Calculated properties

compound; space group; case; theory; remark; result; expt.
tetragonal Ti₅Co₄Pt; P4/mmm; -; EAM (force field); doubtful: it relaxed to a cell whose proportions differ from the given one's by over 8%; "Voigt–Reuss–Hill shear modulus 40.71 GPa; VRH Young's modulus 111.6 GPa; second-order elastic constant C11 186.5 GPa; second-order elastic constant C12 99.88 GPa; second-order elastic constant C13 141.2 GPa; second-order elastic constant C33 162.6 GPa"; -
trigonal MgZn₂SSe₂; P3m1; -; r²SCAN0; -; average volume per atom 18.3 Å³/atom; -
CuAlS2; Pmn21; -; r2SCAN; doubtful: two programs disagree under PBEsol; "RI at 193 nm 2.951; extinction coefficient at 193 nm 1.458"; CuAlS2 (chalcopyrite, I-42d): refractive index 2.4
U2NiAgSn2; P-6m2; -; AM05; -; net spin moment 0.83 μB/atom; -
tetragonal InGa₂; I4/mmm; -; HSE06; doubtful: it relaxed to a cell whose proportions differ from the given one's by over 8%; ΔHf 0.06 eV/atom; -
tetragonal Ni₂AgCuIn₈; P422; -; PBEsol; -; lowest q = 0 optical phonon frequency ν_opt (minus sign if imaginary) 58.47 cm⁻¹; -
CsCuCoS2; I-4m2; -; PBEsol; -; average volume per atom 20.3 Å³/atom; -
α-germanium(II) sulfide; -; -; HSE06; -; "theoretical minimum direct band gap 1.726 eV; 50th-percentile optical transition energy 4.922 eV"; smallest direct gap 1.6 eV (single crystal, room-temperature absorption)
rhombohedral TlScF₆; R3̄; -; HSE06; -; "theoretical minimum direct band gap 6.489 eV; Voigt–Reuss–Hill shear modulus 16.82 GPa; VRH Young's modulus 33.41 GPa; second-order elastic constant C11 32.50 GPa; second-order elastic constant C12 -14.69 GPa; second-order elastic constant C13 9.21 GPa"; -
monoclinic lutetium disilicate; C2/m; at p = 3 GPa; HSE06; -; average electron effective mass 0.47 m_e; -
monoclinic Pt₂SnGeSe₂; P2₁; -; PBEsol; -; average volume per atom 19.4 Å³/atom; -
orthorhombic PtGe₃S₄; Pmmm; -; PBEsol+SOC; -; electronic density of states near the Fermi level (within about 0.2 eV) 0.346 states/eV per atom; -
orthorhombic BaIr₂Ga₅; Immm; -; PET-OMAD-S (machine-learned potential); -; bulk modulus 55 GPa; -
tetragonal SrCaMg₂Cu₄; P4/mmm; under uniaxial strain of +2% in the [100] direction; OFR2; -; electronic density of states near the Fermi level (within about 0.4 eV) 0.433 states/eV per atom; -
trigonal ordered ZnSe₀.₈Te₀.₂; P3m1; -; SevenNet-l3i5 (machine-learned potential); without LO-TO splitting; highest-frequency Γ mode without LO–TO splitting 211 cm⁻¹; -
monoclinic Pb₂Ag₂Bi₂Se₃S₃; Pm; -; r2SCAN; -; mean bond length between the Pb site and its 10 nearest neighbours 3.302 Å; -